Simulation summary

At the r²SCAN level, Ba2IrPt [P-3m1] shows a ρ of 9.03 g/cc, a cohesive energy of 4.72 eV atom⁻¹ and a DOS at the Fermi level of 0.581 per eV per atom.
At the r²SCAN level, Sr2FeH6 [Fm-3m, No. 225] shows a formation energy per atom of -0.58 eV atom⁻¹.
According to HSE with 33% exact exchange, CuInSe2 containing 10^18 Li atoms/cm³, grown at 600 °C, anion richness 1 (0 = anion-poor, 1 = anion-rich) and copper share 0.76 (remark: a lower limit) has a log₁₀ of the solubility C_sol in cm⁻³ of 21.50.
At the r2SCAN+D4 level, the (110) surface of Cu3TaTe2Se2 [Cmm2] (another cut) (remark: may be polar) shows an E_surf of 0.68 J m-2.
According to an estimate of Ce³⁺'s light (PBEsol ΔSCF and a learned potential's force constants, scaled to measurement), rhombohedral YOF [R-3m] has an est. Ce(III) 5d-to-4f transition energy in emission of 3.30 eV.
At the RPBE level, Os-covered Ru(0001) strained by −0.4% at a temperature of 105 °C and a pressure of 5 Pa shows an E_exch with layer 2 (minimum) of -0.12 eV, an activation barrier for the O + H reaction of 1.64 eV and an energy barrier for the OH + H reaction of 0.73 eV.
According to r²SCAN, KScMo2O8 [P-3m1] has a formation energy per atom of -2.59 eV atom⁻¹.
At the the study of a defect (r2SCAN, against HSE06's band edges) level, interstitial H in CdZnTe2 [I-42d] shows an E_f(defect) at E_F = (E_V + E_C)/2 for the most favorable chemical potentials of 1.99 eV.
According to r²SCAN, Rh6AsP2 [I4/mmm, No. 139] has a ρ of 9.66 g/cc, a formation energy with respect to competing phases of 9 meV per atom, a cohesive energy of 5.43 eV atom⁻¹ and a DOS at the Fermi level of 0.32 per eV per atom.
According to r2SCAN+rVV10, Rb2RaO2 [P-3m1] has a cell volume per atom of 24.9 Å³/atom.
According to r²SCAN, the (001) surface of SrB2C2 [P4/mbm] has a work function of 1.96 eV.
According to r²SCAN, Br–Ge2Si3–CH3 with a sheet electron concentration of 1.2×10¹³ cm⁻² has a ΔE_g (Stark) of 185 meV and a t_CET of 1.61 nm.